Simulation summary

Crystal & Symmetry & Case & Method & Remark & Result & expt. \\
\hline
orthorhombic GaNd$_{3}$O$_{6}$ & Cmc2$_{1}$ & - & r2SCANh & - & mean atomic volume 15 Å³ per atom & volume 14.77 Å³/atom (diffraction) \\
orthorhombic Ga$_{2}$O$_{5}$Pb & Cmcm & - & HSE06, on the structure from r2SCANh & - & HSE06 electronic dielectric constant 4.18 & - \\
tetragonal FeGa & P4/mmm & - & r2SCAN & - & ΔH$_{f}$ -0.1 eV/atom & - \\
trigonal Bi$_{4}$CdTe$_{7}$ & P-3m1 & - & HSE06+D3 & - & net spin moment 0.0 μB/atom & - \\
orthorhombic InScTe$_{3}$ & Pnma & - & r2SCAN & - & net spin moment 0.0 μB/atom & - \\
rhombohedral B$_{2}$BaO$_{6}$Pb & R-3 & - & r2SCANh & - & ε$_{∞}$ 3.33; frequency of the softest optical mode at the Brillouin-zone center 81 1/cm; ω$_{max}$(Γ) with LO–TO splitting 1371 1/cm & - \\
trigonal As$_{3}$CsO$_{8}$ (0001) & P-3 & - & r2SCAN & - & surface energy per unit area 0.3 J/m^2 & - \\
orthorhombic BNbOs (100) & Pbam & - & r2SCAN & - & surface energy per unit area 3.3 J/m^2 & - \\
ZnCoFe4O8 & F-43m & - & r2SCAN+U & - & D$_{calc}$ 5.23 g/cm³; energy relative to the most stable decomposition products 6 meV per atom & - \\
cubic ordered Mg$_{0.125}$Cd$_{0.875}$Se & F-43m & - & r2SCAN+rVV10 & - & highest AO figure of merit for longitudinal acoustic waves 10.04 10⁻¹⁵ s³/kg; largest Brillouin scattering figure of merit n⁷p²/ρv 5.5 10⁻⁹ m² s/kg; pressure coefficient of the mean refractive index -5.15 10⁻³ per GPa; maximum stress-optic coefficient 33.31 per TPa & - \\
orthorhombic CdO$_{5}$Si$_{2}$ & Pbam & temperature: 300, mass of: Cd, mass: 40.1 & Boltzmann equation in the hybrid HSE06, with Cd's mass set to 40.1 & - & average κ$_{L}$ at 300 K (HSE06 BTE, one element's mass modified) 10.00 W/(m·K); lattice thermal conductivity along the most conductive direction at 300 K from the Boltzmann transport equation (HSE06, atomic mass of one element changed) 12.86 W/(m·K); lattice thermal conductivity along the least conductive direction at 300 K (BTE, HSE06, atomic mass of one element changed) 7.59 W/(m·K); lattice thermal conductivity anisotropy ratio κ$_{max}$/κ$_{min}$ at 300 K (BTE, HSE06, one element's mass changed) 1.69; mean lattice thermal conductivity κ$_{l}$ at 300 K from HSE06 Boltzmann transport, with all elements monoisotopic and one assigned a different mass 10.10 W/(m·K); average phonon linewidth-to-frequency ratio at 300 K from the HSE06 Boltzmann transport equation with the mass of one element altered 1.48 % & - \\
orthorhombic O$_{5}$SrV$_{2}$ & Pmmn & temperature: 300, grain: 50, mass of: O, mass: 160.0 & Boltzmann equation in r2SCAN+U, with O's mass set to 160 & without scattering by spins & lattice thermal conductivity along the b axis at 300 K (BTE, r2SCAN+U) with the atomic mass of one element modified 3.45 W/(m·K); lattice thermal conductivity along the c axis at 300 K (BTE, r2SCAN+U, one element's mass altered) 2.19 W/(m·K); r2SCAN+U mean phonon thermal conductivity κ$_{ph}$ from the Boltzmann transport equation for 50 nm grains at 300 K with the mass of one atomic species altered 2.33 W/(m·K) & - \\
ZnSnSb2 & I-42d & - & r2SCAN+rVV10 & - & mean atomic volume 31 Å³ per atom & - \\
monoclinic Ca$_{2}$Ge$_{3}$O$_{8}$ & C2/m & - & r2SCAN+rVV10 & - & ΔH$_{f}$ -2.4 eV/atom & - \\
triclinic As$_{16}$S$_{17}$ & P1 & - & r2SCAN+rVV10 & - & ΔH$_{f}$ -0.1 eV/atom & - \\
monoclinic Al$_{2}$La$_{2}$Pb$_{3}$ & C2/m & - & r2SCAN, Reuss's bound at 300 K & - & bulk modulus (Reuss bound) at 300 K calculated with r²SCAN 48.2 GPa & - \\
orthorhombic FeP$_{4}$ & C222$_{1}$ & - & HSE06 with spin-orbit coupling & - & fraction of the CBM spin texture along a single axis (HSE06) 100 %; HSE06 spin-splitting energy ΔE at the CBM 36 meV; bandgap calculated using HSE06 with SOC 1.80 eV; single-axis spin fraction at the valence band edge in HSE06 70 %; HSE06 spin splitting at the valence band maximum 0.000 meV; linear spin-splitting coefficient at the valence band maximum (HSE06) 0.05 eV Å & FeP4 (monoclinic, P21/c): band gap 0.32 eV (300 K, thermal gap, twice the resistivity activation energy, resistivity vs temperature) \\
orthorhombic AlMnO$_{5}$Sb (111) & Pbam & - & r2SCAN+U & - & surface energy per unit area 0.7 J/m^2 & - \\
monoclinic GdNiO$_{2}$ & C2/m & - & r2SCAN+DMFT at 600 K with no U on the anions & - & photon energy at α = 5 × 10⁴ cm⁻¹ for an insulator in DMFT 3.1 eV; α$_{sol}$ (200 nm insulator film, DMFT) 17 %; α$_{DMFT}$(λ = 633 nm) 1.8 per μm; reflectivity at 633 nm (DMFT) 15 %; paramagnetic-phase gap from DMFT optics 1.8 eV & - \\
cubic Ge$_{6}$Rh$_{7}$Ti$_{4}$ & Im-3m & - & r2SCAN & - & D$_{calc}$ 8.84 g/cm³; energy relative to the most stable decomposition products 39 meV per atom; crystal binding energy relative to isolated atoms 5.44 eV/atom; DOS at E$_{F}$ 0.33 per eV per atom & - \\
trigonal GeO$_{6}$SrTe & P312 & - & Boltzmann equation in r2SCAN & - & wave-like tunneling fraction of the lattice thermal conductivity at 300 K from the Boltzmann transport equation with r2SCAN 2.01 %; lattice thermal conductivity anisotropy ratio κ$_{max}$/κ$_{min}$ at 300 K (BTE, r2SCAN) 2.16; r2SCAN BTE phonon thermal conductivity κ$_{ph}$ in the direction of poorest heat conduction at 300 K 5.72 W/(m·K); mean ratio of phonon line width to phonon frequency at 300 K (DFT-BTE, r2SCAN) 1.07 %; Tr(κ$_{L}$)/3 (r2SCAN, T = 300 K) 10.1 W/(m·K) & - \\
triclinic Cu$_{2}$Se$_{2}$SnTe$_{2}$Zn & P1 & - & r2SCAN+rVV10 & - & mean atomic volume 25 Å³ per atom & - \\
tetragonal GaS$_{4}$Sc$_{8}$ & I4/m & - & r2SCAN & - & rigidity modulus 47 GPa; modulus of elasticity in tension 118 GPa & - \\
monoclinic Ag$_{2}$CdS$_{2}$Se$_{2}$Sn & C2 & - & r2SCAN & - & mean atomic volume 26 Å³ per atom & - \\